Computed values

ordered Na0.5Li0.5BF4 (No. 38)
functional: GGA-PBEsol
lattice constant a: 6.589 Å
b-axis lattice constant: 6.520 Å
length of lattice vector c: 6.340 Å
ρ_calc: 2.482 g/cm^3
average distance from each atom to its closest neighbor: 1.533 Å

CoRh4Al5 (No. 83), under 10 GPa
functional: GGA-PBEsol
lattice constant a: 6.484 Å
length of lattice vector c: 2.910 Å
ρ_calc: 8.219 g/cm^3
average distance from each atom to its closest neighbor: 2.485 Å
min. Co–1NN distance: 2.454 Å
maximum distance from Co to its first-shell neighbors: 2.454 Å

B2 caesium bromide
functional: GGA-PBE
lattice constant a: 4.394 Å
ρ_calc: 4.166 g/cm^3
average distance from each atom to its closest neighbor: 3.805 Å
lab value: a = 4.29 Å (CsCl type (B2), 298 K), density = 4.44 g/cm³ (Tl-activated scintillator)

Pt4Pd3NiSi8 (No. 6)
functional: r²SCAN
lattice constant a: 5.994 Å
b-axis lattice constant: 3.518 Å
length of lattice vector c: 11.08 Å
ρ_calc: 9.829 g/cm^3
average distance from each atom to its closest neighbor: 2.403 Å
conventional unit cell angle β: 90.06 °

orthorhombic mercury monoxide
functional: PBE+D3(BJ)
lattice constant a: 6.715 Å
b-axis lattice constant: 5.574 Å
length of lattice vector c: 3.620 Å
ρ_calc: 10.62 g/cm^3
average distance from each atom to its closest neighbor: 2.066 Å
lab value: a = 6.613, b = 5.521, c = 3.522 Å (diffraction, on the paper's own axes), density = 11.08 g/cm³ (rhombic, 293 K, red form)

ordered In0.25Ga0.25Al0.5P (No. 156)
functional: GGA-PBEsol
lattice constant a: 3.921 Å
length of lattice vector c: 12.94 Å
ρ_calc: 3.493 g/cm^3
average distance from each atom to its closest neighbor: 2.385 Å

RuRhCo2 (P3m1)
functional: GGA-PBEsol
lattice constant a: 2.618 Å
length of lattice vector c: 8.170 Å
ρ_calc: 11.02 g/cm^3
average distance from each atom to its closest neighbor: 2.483 Å
min. Co–1NN distance: 2.422 Å
maximum distance from Co to its first-shell neighbors: 2.618 Å

CaMgTe2Se8 (No. 82), under 2 GPa
functional: GGA-PBEsol
lattice constant a: 6.246 Å
length of lattice vector c: 15.24 Å
ρ_calc: 5.314 g/cm^3
average distance from each atom to its closest neighbor: 2.680 Å
min. Se–1NN distance: 2.654 Å
maximum distance from Se to its first-shell neighbors: 3.348 Å